Computed values

| Compound | Space group | System | Theory | Remark | Result | observed |
|---|---|---|---|---|---|---|
| AgBi4Ni | P4/mmm, tetragonal | - | OFR2 | - | density of states within about 0.2 eV of the Fermi energy 0.387 states/eV per atom | - |
| Ag2In4Y | P4/mmm, tetragonal | - | HISS | - | density of states within about 0.2 eV of the Fermi energy 0.352 states/eV per atom | - |
| Co3NiV2 | Cmmm, orthorhombic | external pressure of 10 GPa | r2SCAN+rVV10 | - | density of states within about 0.2 eV of the Fermi energy 1.066 states/eV per atom | - |
| Hf2N | P-3m1 | - | WC | - | density of states within about 0.2 eV of the Fermi energy 0.812 states/eV per atom; average Fermi velocity 3.044 10⁵ m/s | - |
| AlRu5 | P-62m, hexagonal | - | HSE12s | - | density of states within about 0.2 eV of the Fermi energy 0.923 states/eV per atom | - |
| IrV | P4/mmm, tetragonal | fixed VNi cell | HSE06 | - | density of states within about 0.2 eV of the Fermi energy 0.695 states/eV per atom; average Fermi velocity 7.347 10⁵ m/s | - |
| C3GeSnZr3 | Amm2, orthorhombic | fixed GeTa3C3Sn cell | PBEsol | - | density of states within about 0.2 eV of the Fermi energy 0.318 states/eV per atom | - |
| BaAuGa3 | I4mm | - | PBEsol | - | density of states within about 0.2 eV of the Fermi energy 0.418 states/eV per atom; G_VRH 32.03 GPa; polycrystalline Young's modulus (Hill) 82.48 GPa; elastic constant C11 102.3 GPa; elastic constant C12 34.87 GPa; elastic constant C13 52.27 GPa | - |
| AlAsGa4N4 | I-4m2, tetragonal | - | HSE06 | - | density of states within about 0.2 eV of the Fermi energy 0.052 states/eV per atom; G_VRH 76.57 GPa; polycrystalline Young's modulus (Hill) 197.9 GPa; elastic constant C11 265.7 GPa; elastic constant C12 99.25 GPa; elastic constant C13 127.8 GPa | - |
| La2MgY | I-4m2, tetragonal | - | mBEEF | doubtful: the average over energy may be far from the value at the Fermi level itself, and can even change the other way | density of states within about 0.2 eV of the Fermi energy 1.450 states/eV per atom | - |
| NiPd5Ag2 | P2/m | - | PBEsol | - | density of states within about 0.2 eV of the Fermi energy 1.289 states/eV per atom; DOS spin polarization near EF -49.83 %; G_VRH 59.23 GPa; polycrystalline Young's modulus (Hill) 160.1 GPa; maximum local spin moment 0.938 Bohr magnetons; VRH Poisson's ratio 0.351 | - |
| IrLaSc | P4/nmm, tetragonal | - | HSE06 | - | density of states within about 0.2 eV of the Fermi energy 0.936 states/eV per atom | - |
| Au7Zn | Fm-3m, cubic | - | PBEsol+SOC | - | density of states within about 0.2 eV of the Fermi energy 0.334 states/eV per atom | - |
| Ti2Co2Ag | Immm | - | r2SCAN | doubtful | density of states within about 0.2 eV of the Fermi energy 0.603 states/eV per atom; DOS spin polarization near EF 5.04 %; maximum local spin moment 1.058 Bohr magnetons | - |
| AgGa2Ti2Zn | P-6m2, hexagonal | external pressure of 12 GPa | rev-vdW-DF2 | - | density of states within about 0.2 eV of the Fermi energy 0.634 states/eV per atom | - |
| ZnLa2N2 | I4/mmm | - | PBEsol | - | density of states within about 0.2 eV of the Fermi energy 0.380 states/eV per atom; G_VRH 63.90 GPa; polycrystalline Young's modulus (Hill) 160.1 GPa; elastic constant C11 179.6 GPa; elastic constant C12 89.17 GPa; elastic constant C13 61.44 GPa | - |
| Mo3NbZr2 | R-3m, rhombohedral | - | LAK | - | density of states within about 0.2 eV of the Fermi energy 0.636 states/eV per atom | - |
| CaFe2As2 | P-3m1 | - | MS-B86bl | not the ground state | density of states within about 0.2 eV of the Fermi energy 0.519 states/eV per atom; DOS spin polarization near EF -29.76 %; maximum local spin moment 2.604 Bohr magnetons | CaFe2As2 (orthorhombic): ordered moment = 0.8 μB (for Fe, antiferromagnetic low-temperature phase) |
| antiperovskite Mn4N | Pm-3m | +1.5% uniaxial strain along [001], other dimensions held | PBEsol | doubtful | density of states within about 0.2 eV of the Fermi energy 0.910 states/eV per atom; DOS spin polarization near EF 62.53 %; maximum local spin moment 3.103 Bohr magnetons; E(ε) − E(0) 2.224 meV atom⁻¹; applied uniaxial stress (σ > 0 for tension) 5.518 GPa | unstrained Mn4N (Pm-3m): ordered moment = 3.8 μB (for Mn, 1a site) |
| L12 Fe3Pt | - | - | SCAN | - | density of states within about 0.2 eV of the Fermi energy 0.966 states/eV per atom; average Fermi velocity 3.085 10⁵ m/s; DOS spin polarization near EF -78.89 %; maximum local spin moment 3.039 Bohr magnetons | ordered moment = 2.7 μB (for Fe) |
| TiF | R-3m | +2% biaxial strain in the (0001) plane | vdW-DF2 | doubtful: the average over energy may be far from the value at the Fermi level itself, and can even change the other way | density of states within about 0.2 eV of the Fermi energy 0.411 states/eV per atom; average Fermi velocity 1.115 10⁵ m/s | - |
| CoIrPtTi | Pmmm, orthorhombic | - | optB88-vdW | - | density of states within about 0.2 eV of the Fermi energy 0.667 states/eV per atom; average Fermi velocity 3.858 10⁵ m/s | - |
| AlCLaTi2 | P4/mmm, tetragonal | - | r2SCAN+SOC | doubtful: the cells may be in different spin or electronic states, so their differences needn't come from the stated change | density of states within about 0.2 eV of the Fermi energy 0.972 states/eV per atom | - |
| Ga2InLaPd | I-4m2, tetragonal | fixed LaPdHgGa2 cell | HSE06 | - | density of states within about 0.2 eV of the Fermi energy 0.320 states/eV per atom | - |